[RPBE] 2H-tungsten diselenide (remark: it relaxed far from the starting structure; the highest of several in any direction): LO phonon at Γ = 294 cm⁻¹
[PBEsol] beta′-MgAg: formation energy = -0.25 eV per atom; vs expt.: formation enthalpy = -36.9 kJ/mol (at 273 K, by solution calorimetry)
[r2SCAN+D3] sulvanite-type copper niobium selenide: volume = 22.0 Å³ per atom
[HSE06] B1 lithium chloride: static dielectric constant = 14.5; vs expt.: static permittivity = 11.05 (NaCl type)
[HSEsol] Cs2CuNbSe4 (Fddd, orthorhombic): volume = 33.1 Å³ per atom; vs expt.: volume = 33.39 Å³/atom (293 K, diffraction)
[rVV10] NbF5 (C2/m): volume = 14.0 Å³ per atom; vs expt.: volume = 14.72 Å³/atom (diffraction)
[LAK] alpha-BiBO (C2, monoclinic): bulk modulus = 56 GPa; vs expt.: bulk modulus = 38 GPa (high-pressure powder XRD)
[RPBE] alpha-dysprosium (remark: 4f moments left out): magnetic moment = 0.00 μB per atom; vs expt.: saturation moment per atom = 10 μB
[RPBE] beta-cadmium diphosphide (P43212, tetragonal): static dielectric constant = 12.0
[PET-OMat, Reuss's bound at 300 K, on a structure that the potential relaxed and DFT didn't] beta-nickel monoaluminide: bulk modulus = 149 GPa; vs expt.: bulk modulus = 166 GPa
[rVV10] triniobium octabromide (Nb3Br8) (R-3m, rhombohedral): lattice constant a = 7.177 Å, lattice constant c = 38.984 Å; vs expt.: a = 7.08, c = 38.975 Å (β)
[HSE06] zinc-blende AlAs (F-43m) (remark: without LO-TO splitting): highest zone-center phonon = 361 cm⁻¹; vs expt.: highest zone-centre phonon = 363 cm⁻¹ (zinc blende, Raman)
[revPBE] filled skutterudite CeRu4P12: magnetic moment = 0.00 μB per atom
[r2SCAN+rVV10] Re2C (P63/mmc, hexagonal): lattice constant a = 2.840 Å, lattice constant c = 9.834 Å; vs expt.: a = 2.842, c = 9.858 Å (powder XRD)
[r2SCAN, at 300 K with vibrations] dicalcium cuprate (Ca2CuO3) (Immm, orthorhombic): volume = 12.6 Å³ per atom; vs expt.: volume = 12.56 Å³/atom (diffraction)
[BLYP] tetraberyllium boride (Be4B) (P4/nmm, tetragonal): bulk modulus = 135 GPa; vs expt.: bulk modulus = 123 GPa (298 K, adiabatic)